First-principles data

| crystal | space group | case | method | volume [Å³/atom] | experimental value |
|---|---|---|---|---|---|
| rhombohedral BaTaReO7 | R-3, rhombohedral | - | r2SCAN | 16 | - |
| tetragonal Ba2Nd2Cd2H | I4/mmm, tetragonal | - | r²SCAN+rVV10 | 32 | - |
| tetragonal yttrium vanadate (YVO4) | I4_1/amd, tetragonal | - | r2SCAN | 13 | volume = 13.28 Å³/atom (diffraction) |
| rhombohedral Ru3Rh | R-3m, rhombohedral | - | r2SCAN | 14 | - |
| orthorhombic Ta2IrAl3 | Cmcm, orthorhombic | - | r2SCAN | 15 | - |
| hexagonal Ba2SrMgTa2O9 | P6_3/mmc, hexagonal | - | r2SCAN | 14 | - |
| L12 Ni3Sn | - | - | r2SCAN | 13 | volume = 13.03 Å³/atom (diffraction) |
| cubic Cu24Al7Sb | Pm-3m, cubic | - | r2SCAN | 12 | - |
| Ba4Sc7HfZr4AsS23 | P1 | - | r²SCAN+rVV10 | 27 | - |
| monoclinic Ti24Ta2O53 | C2, monoclinic | - | r²SCAN+U | 11 | - |
| Li3As4O12 | P-1 | - | r2SCAN | 10 | - |
| CuMgO2 | Cmme | - | r²SCAN+U+rVV10 | 9 | - |
| orthorhombic LiRh4In3Ga2 | Cmmm, orthorhombic | - | r2SCAN | 15 | - |
| tetragonal Y2BiN | P4/nmm, tetragonal | - | r2SCAN | 23 | - |
| orthorhombic K2TeSe2 | Cmc2_1, orthorhombic | - | r²SCAN+rVV10 | 31 | - |
| cubic ZnH(OH) | P2_13, cubic | - | r2SCAN | 9 | - |
| tetragonal Bi2NiO6 | P4_2/mnm, tetragonal | - | r²SCANh | 12 | - |
| orthorhombic MgHg2Se2S | Cmc2_1, orthorhombic | - | r²SCAN+rVV10 | 27 | - |
| cubic VFeSb | - | - | r²SCAN+rVV10 | 16 | - |
| rhombohedral Nb2Mo4PdHg5C4 | R-3m, rhombohedral | - | r2SCAN | 15 | - |
| TiMoGa6 | P4/mmm | - | r2SCAN | 15 | - |
| rhombohedral MgIn4Te4 | R-3m, rhombohedral | - | r²SCAN+rVV10 | 31 | - |
| tetragonal Ag2CuAsS4 | I-4, tetragonal | - | r2SCAN | 21 | - |
| Ca2ZnAl2GeSi2 | P3m1 | - | r2SCAN | 21 | - |
| tetragonal AcAg16Ga8Al7Se32 | P-4, tetragonal | - | HSEsol | 25 | - |
| SrLaPt6P2 | P4mm | - | r2SCAN | 18 | - |
| RbInTe2 | I4/mcm | - | r2SCAN | 37 | - |
| monoclinic BeAu2O3(OH)F | P2_1/m, monoclinic | - | r²SCAN+rVV10 | 12 | - |
| tetragonal Sc7Pd40Sn8Si | I4/mmm, tetragonal | spin-unpolarized | r2SCAN | 17 | - |
| Y2O2Te | Pnma | - | r2SCAN | 19 | - |
| orthorhombic carborundum (SiC) | Pbca, orthorhombic | - | HSE06 | 11 | SiC (R3m): volume = 10.33 Å³/atom (diffraction) |
| triclinic GdLu7Mo12O48 | P1, triclinic | - | r2SCAN | 16 | - |